Simulation summary

Compound  Symmetry  Case  Method  Result  observed
orthorhombic SrIr2O4  No. 62  element: Sr  harmonic phonons in HSE06 (as a correction to r2SCAN's)  lowest zone-center optical phonon frequency (HSE06, imaginary shown as negative) 71 cm⁻¹; ω_max(Γ) (HSE06, no LO-TO splitting) 659 cm⁻¹; lowest phonon frequency at cell-doubling wavevectors (HSE06, negative if imaginary) 38 cm⁻¹; largest imaginary phonon frequency (HSE06, given as negative, 0 if none) 0 cm⁻¹; HSE06 maximum phonon frequency ω_max 662 cm⁻¹; average phonon frequency (HSE06) 369 cm⁻¹  -
monoclinic red copper oxide  No. 12  element: Cu  harmonic phonons in HSE06 (as a correction to r2SCAN's)  lowest zone-center optical phonon frequency (HSE06, imaginary shown as negative) 31 cm⁻¹; ω_max(Γ) (HSE06, no LO-TO splitting) 644 cm⁻¹; lowest phonon frequency at cell-doubling wavevectors (HSE06, negative if imaginary) 15 cm⁻¹; largest imaginary phonon frequency (HSE06, given as negative, 0 if none) 0 cm⁻¹; HSE06 maximum phonon frequency ω_max 660 cm⁻¹; average phonon frequency (HSE06) 261 cm⁻¹  Cu2O (cuprite, Pn-3m): highest zone-centre phonon 605 cm⁻¹ (single crystal, infrared reflectance with Kramers-Kronig transformation)
Li11O6  P63/mmc  element: O  harmonic phonons in HSE06 (as a correction to r2SCAN's, with PBEsol's Born charges)  lowest zone-center optical phonon frequency (HSE06, imaginary shown as negative) 16 cm⁻¹; ω_max(Γ) (HSE06, no LO-TO splitting) 727 cm⁻¹; lowest phonon frequency at cell-doubling wavevectors (HSE06, negative if imaginary) 12 cm⁻¹; largest imaginary phonon frequency (HSE06, given as negative, 0 if none) 0 cm⁻¹; HSE06 maximum phonon frequency ω_max 740 cm⁻¹; average phonon frequency (HSE06) 426 cm⁻¹  -
TeO2  Fm-3m  element: O  harmonic phonons in HSE06 (as a correction to r2SCAN's)  lowest zone-center optical phonon frequency (HSE06, imaginary shown as negative) -233 cm⁻¹; ω_max(Γ) (HSE06, no LO-TO splitting) 459 cm⁻¹; lowest phonon frequency at cell-doubling wavevectors (HSE06, negative if imaginary) -278 cm⁻¹; largest imaginary phonon frequency (HSE06, given as negative, 0 if none) -305 cm⁻¹; HSE06 maximum phonon frequency ω_max 570 cm⁻¹  TeO2 (P41212): highest zone-centre phonon 786 cm⁻¹ (at 85 K, by Raman scattering, on a single crystal)